DFT results

Calculations on a neutral Rb vacancy in Rb2SiH5F (I4mm) (36-atom cell) with r²SCAN yield an average outward displacement of the defect's nearest neighbors of 0.109 Å and a maximum host-atom displacement of 0.197 Å. With PET-OMat-S (machine-learned potential), we obtain for the (100) surface of CeCoSb2 (P4/nmm) (4.3 Å film) a surface energy per unit area of 0.62 J/m^2. As measured, AuSnSr (Pnma) has a volume of 25.91 Å³/atom (diffraction). Calculations on AuSnSr (P-6m2, hexagonal) with r2SCAN+SOC yield a mean atomic volume of 27.2 Å³/atom. Calculations on ordered AlP0.2Sb0.8 (R3m, rhombohedral) with HISS yield a me* of 0.20 m₀. With HSE06, we obtain for Va_V^{×} in Mg2O3V (Immm, orthorhombic) (supercell of 48 atoms) (remark: doubtful: the result may owe much to the strain of another method's geometry) a calculated widest gap in the density of states around EF of 1.149 eV and a calculated energy gap between occupied and unoccupied states of 0.239 eV. Calculations on Ta_Nb^{×} in ordered Ta0.5Nb0.5Mo3 (P4/mmm, tetragonal) (supercell of 32 atoms) with r2SCAN+SOC yield a density of states within about 0.4 eV of the Fermi energy of 0.489 states/eV per atom. With r²SCAN, we obtain for S_Te in Hf3Se6Te2Ti (P2/m, monoclinic) (site fraction 1/4) (remark: doubtful: the cells may differ in a second way, such as a distortion that only some of them made, so their differences needn't come from the stated change) a density of states within about 0.4 eV of the Fermi energy of 0.208 states/eV per atom. With rVV10, we obtain for Bi substituting for Mg in MgB4 (Pnma) (1 in 8) (remark: doubtful: it includes the strain energy of another functional's geometry) a substitution energy of 4.92 eV. With CAM-B3LYP, we obtain for Va_H^{×} in ClHIK (Pm, monoclinic) (supercell of 32 atoms) a calculated energy gap between occupied and unoccupied states of 4.837 eV, a net spin magnetisation per cell of 1 μ_B and a highest spin magnetic moment among all atomic sites of 0.427 μ_B. With r2SCAN+rVV10, we obtain for the (010) surface of Ni2Zr3Ge4 (C2/m) (8.0 Å film) (remark: doubtful: it includes the strain energy of another functional's geometry) a surface energy per unit area of 1.83 J/m^2. Calculations on BaFe2H6 (P6/mmm, hexagonal) with GGA-PBEsol yield a lowest q = 0 optical phonon frequency ν_opt (minus sign if imaginary) of 115.7 cm^-1. With GGA-PBEsol, we obtain for Br6CaLi2Mg (R3, rhombohedral) a calculated band gap of 4.38 eV. Calculations on Au_Hg in HgRb6S4 (P6_3mc, hexagonal) (site fraction 1/4) with LDA yield a net spin magnetisation per cell of 1.001 μ_B and a highest spin magnetic moment among all atomic sites of 0.234 μ_B. Calculations on CaSr5 (P-62m, hexagonal) with GGA-PBEsol yield a density ρ of 2.635 g cm⁻³, a mean distance to the closest neighbouring atom of 4.100 Å, a unit-cell edge length a of 7.152 Å, a lattice constant c of 6.804 Å and a mean bond length at the Sr site for 12-fold coordination of 4.144 Å. Calculations on Al_B^{×} (3-fold site) in AlB4Mn3 (Pmmm, orthorhombic) (supercell of 32 atoms) with GGA-PBEsol yield a density of states within about 0.4 eV of the Fermi energy of 0.525 states/eV per atom, a spin polarisation of the electronic states near the Fermi level of 9.32 %, a net spin magnetisation per cell of 7.24 μ_B and a highest spin magnetic moment among all atomic sites of 1.354 μ_B. With HSE12, we obtain for Ruddlesden-Popper Ba2SnO4 (I4/mmm) a calculated smallest valence-to-conduction band gap at the same k-point of 5.267 eV.